Q: What does r²SCAN give for Sb2GaP2As (Immm) (at 10 GPa)?
A: The lattice constant a is 3.764 Å, the lattice constant b is 5.325 Å, the lattice constant c is 11.36 Å, the density is 6.567 g/cm³, the mean distance to the nearest neighbour is 2.622 Å and the mean distance from the Sb site to its 6 nearest neighbours is 2.703 Å.

Q: What does PET-OMat-S (machine-learned potential) give for monoclinic Mg₃N₄PbSr (Cm) (ε_[001] = -1.5%, uniaxial)?
A: The volume is 15.0 Å³ per atom.

Q: What does SevenNet-l3i5 (machine-learned potential) give for hexagonal B₆ScTi₂ (P6/mmm)?
A: The elastic constant C44 is 163.8 GPa, the Poisson's ratio (Hill average) is 0.199, the longitudinal speed of sound in a polycrystal is 10.22 km/s, the transverse speed of sound in a polycrystal is 6.268 km/s and the elastic Debye temperature is 991.5 K.

Q: What does GGA-PBEsol give for rhombohedral Ga₃Mg₂Os (R3̄m)?
A: The density of states within about 0.4 eV of the Fermi level is 0.386 states/eV per atom, the shear modulus (Hill average) is 64.94 GPa, the Young's modulus (Hill average) is 163.0 GPa, the elastic constant C11 is 167.6 GPa, the elastic constant C12 is 60.21 GPa and the elastic constant C13 is 76.44 GPa.

Q: What does r²SCAN give for rhombohedral CaCl₆InPbTl (R3)?
A: The formation energy is -1.64 eV per atom.

Q: What does vdW-DF-cx give for tetragonal zinc molybdate (I4₁/a) (remark: without LO-TO splitting)?
A: The highest zone-center phonon is 834 cm⁻¹.
In experiments on ZnMoO4 (P2/c), the highest zone-centre phonon is 878 cm⁻¹ (powder, FT-Raman).

Q: What does MACE-MPA-0 (machine-learned potential) give for trigonal CGe₈Si₃ (P3m1)?
A: The elastic constant C44 is 35.80 GPa, the Poisson's ratio (Hill average) is 0.274, the Vickers hardness (empirical estimate) is 6.071 GPa, the longitudinal speed of sound in a polycrystal is 5.341 km/s, the transverse speed of sound in a polycrystal is 2.982 km/s and the elastic Debye temperature is 359.8 K.

Task: estimate the HSEsol result for tetragonal Cu₂IrMo₄Rh (P4/mmm).
Answer: calculated band gap 0.00 eV